Simulation summary

Task: estimate the GGA-PBEsol result for stishovite (SiO2) in P42/mnm (+1% uniaxial strain along [110]).
Answer: avg. transverse strain εT -0.091 %

Q: What does GGA-PBEsol give for Al in Fmmm?
A: The cell volume per atom is 18 Å³/atom.
Measurements on Al (Fm-3m) find a volume of 16.60 Å³/atom (diffraction).

Q: What does r²SCAN give for SrB6 in Pm-3m, No. 221?
A: The cell volume per atom is 11 Å³/atom.

Task: estimate the PET-OMat-S (machine-learned potential) result for Si3NbN4 in Pm-3m, No. 221.
Answer: cell volume per atom 10 Å³/atom